Simulation summary

| Formula | Symmetry | Case | experimental value | Method | Result |
|---|---|---|---|---|---|
| Si₆C₅Ge | Pmm2 | - | - | r2SCAN | unit-cell edge length a 3.137 angstrom; unit-cell parameter b 9.814 angstrom; c-axis length 4.536 angstrom; volumetric mass density 3.581 g/cm^3; mean nearest-neighbour (NN) spacing 1.932 angstrom |
| alpha-PbO2-type TiO₂ | - | - | TiO2 (anatase, I41/amd): hole mass 0.8 m_e (298 K) | WC | m_h* (harmonic average over directions) 1.477 mₑ |
| hexagonal close-packed Zr | - | -3.6% biaxial strain in the (0001) plane | - | PBEsol | lowest zone-center optical phonon frequency (negative if imaginary) 50.73 1/cm |
| Ba₄AlFeNb₂O₁₂ | Amm2 | +1.5% uniaxial strain along [010] | - | PBE | maximum local spin moment 3.914 μ_B; strain-induced change in total energy 1.764 meV/atom; axial stress under uniaxial loading (tensile positive) 2.920 GPa |
| ordered In₀.₅Ga₀.₅P₀.₅As₀.₅ | I2₁2₁2₁ | - | - | PBE | longitudinal sound speed in the polycrystalline material 4.723 km s⁻¹; speed of sound (shear waves, polycrystal) 2.711 km s⁻¹; Debye temperature from elastic constants 306.9 K |
| 4H-SiC | - | +2.25% biaxial strain in the (0001) plane | unstrained SiC (4-layer polytype, P63mc): electronic permittivity 6.78 (along c, fit to measured refractive indices) | LDA | lowest zone-center optical phonon frequency (negative if imaginary) 191.1 1/cm; direction-averaged optical dielectric constant 7.179 |
| rhombohedral perovskite KNbO₃ | - | +1% biaxial strain in the (0001) plane | - | PBEsol | computed VBM–CBM gap 1.93 eV |
| Sn₂WReS₈ | Pmm2 | - | - | PBEsol | computed VBM–CBM gap 0.00 eV |